{"formula": "La5YO9", "sg": "P3m1", "case": "+0.75% biaxial strain in the (11-20) plane", "xc": "MACE-MPA-0 (machine-learned potential)", "volume [Å^3/atom]": 16.2}
{"formula": "monoclinic Ge₃Si", "sg": "C2/m", "xc": "Tersoff (force field)", "volume [Å^3/atom]": 21.9}
{"formula": "tetragonal Ba₂RuSnO₆ (barium ruthenium tin oxide)", "sg": "P4/mmm", "xc": "MACE-MPA-0 (machine-learned potential)", "volume [Å^3/atom]": 14.1}
{"formula": "half-Heusler LuPtBi", "sg": "F-43m", "xc": "RPBE", "volume [Å^3/atom]": 25.5}
{"formula": "CsCdBr3", "sg": "P63/mmc", "case": "+1% uniaxial strain along [11-20]", "lab value": "unstrained CsCdBr3 (P63mc): volume = 34.87 Å³/atom (293 K, diffraction)", "xc": "PBE+D3(BJ)", "volume [Å^3/atom]": 34.3}
{"formula": "Ba2SrTi3O9", "sg": "Amm2", "case": "-1% biaxial strain in the (001) plane", "xc": "rigid-ion Morse (force field)", "remark": "doubtful", "volume [Å^3/atom]": 12.4}
{"formula": "cubic Na₃Sb", "lab value": "Na3Sb (P63/mmc): volume = 29.48 Å³/atom (diffraction)", "xc": "PBE", "volume [Å^3/atom]": 26.7}
{"formula": "tetragonal CrOsO₆ (chromium osmium oxide)", "sg": "P4/mbm", "case": "biaxially strained by +0.5% in the (001) plane", "xc": "PET-OMat-S (machine-learned potential)", "volume [Å^3/atom]": 13.0}
{"formula": "Zr2CSi", "sg": "Pmmn", "case": "at 12 GPa", "xc": "PET-MAD-S 1.6 (machine-learned potential)", "volume [Å^3/atom]": 15.1}
{"formula": "cubic LiBiHfTiO₆", "sg": "F4̄3m", "case": "P = 9 GPa", "xc": "PBEsol", "volume [Å^3/atom]": 11.8}
{"formula": "tetragonal Cr₃Mn₃Zn₂C₂ (chromium manganese zinc carbide)", "sg": "P4̄m2", "xc": "MACE-MPA-0 (machine-learned potential)", "volume [Å^3/atom]": 11.7}
{"formula": "SnSi4", "sg": "R3m", "case": "+2.4% biaxial strain in the (0001) plane", "xc": "PBEsol", "volume [Å^3/atom]": 23.5}
{"formula": "cubic RbAlO₂ (rubidium aluminum oxide)", "sg": "Fd3̄m", "lab value": "volume = 15.47 Å³/atom (diffraction)", "xc": "PW91", "volume [Å^3/atom]": 16.8}
{"formula": "cubic Ce-Pd-Sn compound CePdSn", "sg": "F4̄3m", "lab value": "CePdSn (Pnma): volume = 23.61 Å³/atom (diffraction)", "xc": "r2SCAN", "volume [Å^3/atom]": 24.9}
{"formula": "NbTi3O8", "sg": "P63mc", "xc": "PBEsol", "volume [Å^3/atom]": 11.6}
{"formula": "ZrSiC2", "sg": "P63mc", "xc": "PBEsol", "volume [Å^3/atom]": 13.2}
{"formula": "monoclinic Ga₄PAs₂Sb", "sg": "Cm", "xc": "PBEsol", "volume [Å^3/atom]": 23.4}
{"formula": "V2W3C2N3", "sg": "Pm", "xc": "LDA", "volume [Å^3/atom]": 9.3}
{"formula": "hexagonal MoReS₄ (molybdenum rhenium sulfide)", "sg": "P6̄m2", "xc": "PBE+D3(BJ)", "volume [Å^3/atom]": 17.0}
{"formula": "monoclinic In₂GaAl₃P₆ (indium gallium aluminum phosphide)", "sg": "Cm", "xc": "PET-OMat-S (machine-learned potential)", "volume [Å^3/atom]": 22.6}
{"formula": "SrTiO3", "sg": "R3m", "case": "+1.5% biaxial strain in the (11-20) plane", "lab value": "unstrained SrTiO3 (Pm-3m): volume = 11.91 Å³/atom (diffraction)", "xc": "rigid-ion Morse (force field)", "remark": "doubtful", "volume [Å^3/atom]": 12.3}
{"formula": "trigonal Li₂CuCl₃ (lithium copper chloride)", "sg": "P3̄m1", "xc": "optB88-vdW", "volume [Å^3/atom]": 17.1}
{"formula": "tetragonal Ba₂ZrPbO₆ (barium zirconium lead oxide)", "sg": "P4/mmm", "xc": "LDA", "volume [Å^3/atom]": 14.6}
{"formula": "tetragonal Nb₂CN", "sg": "P4/mmm", "xc": "PBEsol", "volume [Å^3/atom]": 10.7}